First-principles data

At the hybrid DFT (HSE06) level, BaRu₂O₆ (P3̄1m) shows a theoretical bandgap energy of 0.00 eV.

According to DFT (LDA), RhNiSi₄ (R3̄m) has a density of states within about 0.2 eV of the Fermi energy of 0.186 states/eV per atom.

According to DFT (r2SCAN), ordered In₀.₅Al₀.₅Sb (R3m) ((0001) in-plane biaxial strain of -1.5%) has an a of 4.434 Å, a cell parameter along the c axis of 22.25 Å, a ρ of 5.068 g/cm³, a mean nearest-neighbor separation of 2.701 Å, a minimum first-shell coordination distance d_min of Sb of 2.666 Å and a maximum first-shell bond length around antimony of 2.830 Å.

At the r2SCAN+rVV10 level, HfZrS₂Te₂ (P3̄m1) ((0001) in-plane biaxial strain of +1%) shows a strain perpendicular to the (0001) plane of -0.494 %.

At the DFT (r2SCAN) level, Cu₃SbTe₂S₂ (Cmm2) shows a heat of formation of -0.16 eV per atom.

According to DFT (PBEsol), ordered Si₀.₅Ge₀.₅ (Amm2) (+4.5% shear, axes [100] and [001]) (remark: doubtful: the gap is so narrow that the bands may be crossed or inverted) has a theoretical bandgap energy of 0.08 eV. When Si0.5Ge0.5 (alloy, amorphous) is measured, the optical gap is 1.43 eV (film, hydrogenated a-Si,Ge:H, about 50 at.% Ge, magnetron sputtered, Tauc plot).

According to HSEsol, CdPt₅P (P4/mmm) has a theoretical bandgap energy of 0.00 eV.

According to G0W0+BSE, BaSr₂ZrSn₂O₉ (P3m1) has a refractive index n at 589 nm with electron-hole interaction of 2.064.

According to DFT (r2SCAN), Cd₃ZnSe₃Te (Cm) (+0.75% uniaxial deformation along [100]) has an average volume per atom of 28.8 Å^3/atom.

According to DFT (r2SCAN), Zn₄Hg₂Se₂TeS₃ (C2) has a K0 of 62 GPa.

According to DFT (r2SCAN), SrNbSbO₆ (Cm) (in the BaNbSbO₆ lattice) has a total (electronic + ionic) dielectric constant of 12.8.

At the B3LYP level, monoclinic Cu2SiS3 (Cc) (+3% biaxial strain in the (001) plane) shows a theoretical bandgap energy of 2.72 eV. In experiments on unstrained Cu2SiS3 (Cc), the band gap is 2.56 eV (powder).

According to rVV10, VSn2Se6 (R-3) (remark: not the ground state; doubtful) has an average volume per atom of 24.9 Å^3/atom.

At the DFT (PBEsol) level, Tl3VSe3S (R3m) (remark: doubtful) shows a me* of 1.35 m_e.

At the DFT (LDA) level, Ca₃AlO (Pm3̄m) shows an average volume per atom of 21.4 Å^3/atom.

According to DFT (r2SCAN), MgGa₂ (P6̄2m) has an average volume per atom of 18.6 Å^3/atom. When MgGa2 (P63/mmc) is measured, the volume is 19.01 Å³/atom (diffraction).

According to vdW-DF2, BaZnCd₃ (I4mm) (remark: without LO-TO splitting) has a highest phonon wavenumber at q = 0 (without LO–TO splitting) of 133 cm^-1.

At the SevenNet-0 (machine-learned potential) level, MnNi₃Ga₂ (P3̄m1) ((0001) in-plane biaxial strain of +0.75%) shows an E_strain of 1.169 meV/atom and a mean in-plane normal stress in the tension-positive convention of 2.035 GPa.

At the SOGGA level, tetragonal BaTiO3 (P4mm) (-2.4% biaxial strain in the (110) plane, other dimensions held) shows a total (electronic + ionic) dielectric constant of 604.2. In experiments on unstrained BaTiO3 (P4mm), the static permittivity is 1200 (298 K).

According to hybrid DFT (HSE06), BaSrAuAs (F4̄3m) has a theoretical bandgap energy of 0.88 eV.

At the DFT (PBEsol) level, β-Zn2P2O7 (C2/m) shows a heat of formation of -2.03 eV per atom. Experiment gives Zn2P2O7 (C2/c) a formation enthalpy of -600 kcal/mol (single crystal, 298.15 K).

According to hybrid DFT (HSE06), Ru₄SnN₂O (P6̄m2) has a density of states within about 0.2 eV of the Fermi energy of 0.524 states/eV per atom.

At the PET-MAD-S 1.6 (machine-learned potential) level, SrNiSeO₆ (P312) shows an average volume per atom of 12.3 Å^3/atom.

According to DFT (r2SCAN), Co8N (Fm-3m) has an average volume per atom of 10.3 Å^3/atom.

According to hybrid DFT (HSE06), Zr₂NbIr (Ama2) has a heat of formation of -0.48 eV per atom.

According to hybrid DFT (HSE06), Ga2AlAs3 (Pmm2) (remark: doubtful: it includes the strain energy of another functional's geometry) has a heat of formation of -0.52 eV per atom.

According to DFT (r2SCAN), Hf₃TaN₃ (R3m) has a ρ of 13.92 g/cm³, a mean nearest-neighbor separation of 2.218 Å, an a of 3.171 Å, a cell parameter along the c axis of 31.16 Å and an average Ta-site bond length (6 nearest neighbors) of 2.195 Å.

According to DFT (PBEsol), SnGe2C (R3m) has a K0 of 89 GPa.

According to r2SCAN+rVV10, trigonal GST147 (-0.75% uniaxial deformation along [112̄0]) has an average transverse strain of 0.246 %.

According to DFT (r2SCAN), KNa₂TlBrCl₃ (Pm) (+3% equibiaxial strain in (001), other strain components zero) has an E_strain of 6.731 meV/atom and a mean in-plane normal stress in the tension-positive convention of 1.203 GPa.

According to DFT (PBEsol), GaB₂N₂P (I4̄m2) (remark: doubtful) has an average high-frequency dielectric constant of 7.635, a κl,avg (300 K) of 49.51 W/mK, a κL (⊥ c, 300 K) of 58.62 W/mK, a direction-averaged lattice contribution to the thermal conductivity at 300 K with every element isotopically pure of 52.53 W/mK and a n_avg (long-wavelength limit, mean over directions) of 2.763.

At the HSEsol level, Pd₂CuIn (P4/mmm) shows a density of states within about 0.2 eV of the Fermi energy of 0.217 states/eV per atom and a Fermi velocity averaged over the Fermi surface of 7.569 10⁵ m/s.